Calculated properties

crystal, symmetry, system, functional, result, expt.
Np, "Im-3m, cubic", -, PBEsol, volume 16.9 Å³/atom, Np (Pnma): volume 19.22 Å³/atom (diffraction)
B2Cu2S3Se, "Pc, monoclinic", +3% uniaxial strain along [100], r2SCAN, onset of strong absorption (10 per μm) 2.969 eV; reflectance at 589 nm 27.06 %; refractive index at 589 nm 3.169; extinction coefficient at 589 nm 0.001; refractive index at 193 nm 2.675; extinction coefficient at 193 nm 1.238, -
potassium iron oxide (KFeO3), "Pm-3m, cubic", spins up-up-down, PBEsol+SOC, "density of states within about 0.4 eV of the Fermi level 0.612 states/eV per atom; largest spin moment on one atom 2.402 μB; largest orbital moment on one atom, in size 0.004 μB; energy relative to the parallel start 151.3 meV per Fe atom", -
Ca2Al3Ga5, Amm2, -, rSCAN, density of states within about 0.2 eV of the Fermi level 0.217 states/eV per atom, -